DFT results

When Ti2W10Al3Cu [Fmm2, orthorhombic] (biaxially strained by +3% in the (001) plane) is calculated with CHGNet 0.3.0 (machine-learned potential), the mean atomic volume is 16.2 A^3/atom.
When ordered Sn1.5Ge0.5C5 [R3m, rhombohedral] is calculated with SCAN+rVV10, the formation energy from the elements is 1.33 eV/atom.
When MnFe3B4 [Pmm2, orthorhombic] is calculated with HISS, the DOS near EF (about ±0.4 eV) is 0.205 states/eV per atom, the spin polarisation of the electronic states near the Fermi level is -10.08 % and the largest single-site spin moment (m_max) is 3.159 Bohr magnetons.
When ordered Ta0.25Nb0.75AsSe [C2, monoclinic] (pressurized to 10 GPa) is calculated with DFT (PBEsol), the DOS near EF (about ±0.4 eV) is 0.614 states/eV per atom.
When Pt8SeS7 [P1] (-0.8% uniaxial strain along [010]) is calculated with DFT (PBEsol), the calculated Eg is 0.15 eV.
We ran SevenNet-l3i5 (machine-learned potential) on Mn5S6 [P-31c] (remark: not the ground state) and found that its modulus of rigidity (Hill average) is 26.65 GPa, its Hill Young's modulus EH is 69.58 GPa, its elastic stiffness c11 is 87.36 GPa, its elastic stiffness c12 is 37.96 GPa, its elastic stiffness c13 is 40.61 GPa and its elastic stiffness c33 is 134.6 GPa.
We ran PET-MAD-S 1.6 (machine-learned potential) on Fr3YLu2S6 [C2/m, monoclinic] (pressurized to 4 GPa) and found that its mean atomic volume is 27.0 A^3/atom.
When AgZnIn2 [R-3m, rhombohedral] is calculated with PET-OMAD-S (machine-learned potential), the modulus of rigidity (Hill average) is 17.79 GPa, the Hill Young's modulus EH is 48.69 GPa, the elastic stiffness c11 is 70.86 GPa, the elastic stiffness c12 is 49.62 GPa, the elastic stiffness c13 is 52.97 GPa and the elastic stiffness c33 is 120.0 GPa.
We ran SevenNet-l3i5 (machine-learned potential) on ordered BaSi0.5Ge0.5Te3 [P-1, triclinic] (P-1-ordered, unlike-pair fraction 0%) and found that its formation energy from the elements is -0.75 eV/atom.
When SrMoCO2 [P4/mmm, tetragonal] is calculated with SOGGA (remark: doubtful), the DOS near EF (about ±0.2 eV) is 0.463 states/eV per atom.
We ran DFT-LDA on Ga3AlPSb3 [R3m] (+0.5% biaxial strain in the (0001) plane) and found that its DOS near EF (about ±0.2 eV) is 0.046 states/eV per atom.
We ran HSE06 hybrid DFT on Nb4CrOsB4 [P4/m, tetragonal] and found that its formation energy from the elements is -0.67 eV/atom.
We ran AM05 on Ti2P2O9 [P21/c, monoclinic] (uniaxial strain ∥ [010]: -0.8%) and found that its calculated Eg is 3.11 eV.
We ran PBEsol+DMFT on Ti3SiO [Pm-3m] and found that its calculated Eg is 0.00 eV.
When ordered Ge0.5Sn0.5Te [P4/mmm, tetragonal] (sheared by +1.5% between the [001] and [110] axes) is calculated with PET-OMat-S (machine-learned potential), the strain-induced change in total energy is 0.273 meV per atom and the shearing stress (τ) is 0.192 GPa.
When ThPb [R-3m, rhombohedral] is calculated with DFT (PBEsol), the mean atomic volume is 29.2 A^3/atom. As measured, ThPb (I41/amd) has a volume of 29.15 Å³/atom (diffraction).
When Al2Ni [I4/mcm, tetragonal] is calculated with r2SCAN meta-GGA, the mean atomic volume is 13.6 A^3/atom.
When NbMoTe4 [Amm2] (-0.8% uniaxial strain along [100]) is calculated with OFR2, the calculated Eg is 0.00 eV.
We ran r2SCAN meta-GGA on W2Zr3N5 [P-6m2, hexagonal] (at the lattice parameters of W2Mo3N5) and found that its calculated Eg is 0.00 eV.
We ran r2SCAN meta-GGA on Nb2Mn3Rh [P63/mmc] and found that its DOS near EF (about ±0.4 eV) is 1.006 states/eV per atom.
We ran DFT-LDA on NiCo2Ge2 [Pmma, orthorhombic] and found that its DOS near EF (about ±0.2 eV) is 0.695 states/eV per atom.
We ran DD-r²SCANH on C14H12N2S4 [P-1, triclinic] (pressurized to 2 GPa) and found that its calculated Eg is 2.13 eV.
When Cs2CdTiO4 [I-4, tetragonal] is calculated with r²SCAN+D3(BJ) (remark: without LO-TO splitting), the highest optical phonon frequency at Γ is 786 cm^-1.
When Mo2Co5Ni [Amm2] is calculated with SevenNet-l3i5 (machine-learned potential), the lowest q = 0 optical phonon frequency ν_opt (minus sign if imaginary) is 79.32 cm^-1.
We ran DFT (PBEsol) on SrRh2Se6 [P-31m, trigonal] and found that its mean atomic volume is 22.8 A^3/atom.
When MoPd4Ag [Pmmm, orthorhombic] (biaxially strained by +1.2% in the (010) plane) is calculated with EAM (force field), the mean atomic volume is 15.7 A^3/atom.
When Ti2Co2Al [Immm] is calculated with RPA@r²SCAN, the formation energy from the elements is -0.35 eV/atom.
We ran DFT (PBEsol) on Al3Ga3Sb4As2 [P3m1, trigonal] and found that its compression modulus is 57 GPa.
When TaCr4Al3 [P4/mmm, tetragonal] is calculated with PET-OMat-S (machine-learned potential), the mean atomic volume is 14.3 A^3/atom.
When Mn2IrNi3Ga2 [P-4m2, tetragonal] is calculated with SevenNet-l3i5 (machine-learned potential), the formation energy from the elements is -0.32 eV/atom.
We ran HSE06 hybrid DFT on Sr2BiNbO6 [C2/m, monoclinic] (at the lattice parameters of Ba2BiNbO6) and found that its calculated smallest direct gap is 3.298 eV.
When CaHfPb2O6 [F-43m] is calculated with DFT (PBEsol), the average electron effective mass is 0.36 m0.